DFT (r2SCAN) predicts that tetragonal ordered Sn₀.₅Si₀.₅O₂ (I4₁md) has a mean atomic volume of 10 A^3/atom. DFT (PBE) gives cubic PtCu₃ (Pm3̄m) a mean atomic volume of 13 A^3/atom. DFT (r2SCAN) gives tetragonal TcNi (P4/mmm) a mean atomic volume of 12 A^3/atom. PBE+D3(BJ) predicts that monoclinic GaCl₃ (C2/m) has a mean atomic volume of 23 A^3/atom. SevenNet-l3i5 (machine-learned potential) gives monoclinic ordered In₀.₂₅Ga₀.₅Al₀.₂₅P₀.₇₅As₀.₂₅ (Cm) a mean atomic volume of 23 A^3/atom. MACE-MPA-0 (machine-learned potential) predicts that Si5C (Imm2) (remark: doubtful: it relaxed to a cell whose proportions differ from the given one's by over 8%) has a mean atomic volume of 16 A^3/atom. PBE+D3(BJ) gives monoclinic ordered Ga₀.₅Al₀.₅As (Cm) a mean atomic volume of 23 A^3/atom. PW91 gives monoclinic InScO₃ (C2/m) a mean atomic volume of 13 A^3/atom. PBE+D3(BJ) gives Sn2SSe3 (Pm) a mean atomic volume of 25 A^3/atom. MACE-MPA-0 (machine-learned potential) gives tetragonal BaAl₄ (I4/mmm) a mean atomic volume of 24 A^3/atom. MEAM (force field) gives monoclinic Co₆Pd (C2/m) a mean atomic volume of 12 A^3/atom. DFT (PBEsol) gives monoclinic Co₃Al₄ (C2/m) a mean atomic volume of 14 A^3/atom. DFT (PBE) gives monoclinic ordered Zr₀.₅Ti₀.₅WC₂ (C2/m) a mean atomic volume of 11 A^3/atom. DFT (PBEsol) gives tetragonal ThSi₂ (I4₁/amd) a mean atomic volume of 20 A^3/atom. Experiment gives it a volume of 20.35 Å³/atom (diffraction). SevenNet-l3i5 (machine-learned potential) predicts that monoclinic TiNbCu₂ (P2/m) has a mean atomic volume of 15 A^3/atom. DFT (PBEsol) predicts that tetragonal Sm₂O₂Te (I4/mmm) has a mean atomic volume of 20 A^3/atom. Measurements on it find a volume of 20.23 Å³/atom (diffraction). DFT (PBEsol) gives monoclinic Lu₂GeSiO₇ (Cm) a mean atomic volume of 13 A^3/atom. PET-OMAD-S (machine-learned potential) predicts that monoclinic InGa₅P₃As₃ (Cm) has a mean atomic volume of 22 A^3/atom. PET-OMat-S (machine-learned potential) predicts that Nb3AsP2 (Imm2) has a mean atomic volume of 17 A^3/atom. GFN1-xTB (tight binding) gives zinc-blende SiGe (F-43m) a mean atomic volume of 23 A^3/atom. DFT (r2SCAN) predicts that orthorhombic Li₉BiSb₂ (Immm) has a mean atomic volume of 18 A^3/atom. DFT (PBEsol) gives tetragonal Ta₂Mo₂CN (I4̄m2) a mean atomic volume of 13 A^3/atom. DFT (r2SCAN) predicts that GeSiS2O2 (C2) has a mean atomic volume of 19 A^3/atom. PET-OMAD-S (machine-learned potential) gives monoclinic In₂AlP₂As (Cm) a mean atomic volume of 24 A^3/atom. PBE+D3(BJ) gives MgAl2H8 (P-3m1) a mean atomic volume of 12 A^3/atom. DFT-LDA gives rhombohedral MgSnO₃ (R32) a mean atomic volume of 11 A^3/atom. DFT (PBE) gives Sr4As2O (I4/mmm) a mean atomic volume of 28 A^3/atom. MACE-MPA-0+D3(BJ) (machine-learned potential) predicts that hexagonal NaLi₂Sb (P6₃mc) has a mean atomic volume of 21 A^3/atom. DFT (PBEsol) predicts that tetragonal HfNbO₄ (I4₁/amd) has a mean atomic volume of 10 A^3/atom. PBE+D3(BJ) predicts that orthorhombic SbSI (Pnma) has a mean atomic volume of 29 A^3/atom. In the lab, it shows a volume of 29.73 Å³/atom (diffraction). MACE-MPA-0+D3(BJ) (machine-learned potential) gives trigonal MgCdZnO₃ (P3m1) a mean atomic volume of 13 A^3/atom. DFT (PBEsol) gives Ta3Nb2VAsP5 (Cm) a mean atomic volume of 15 A^3/atom.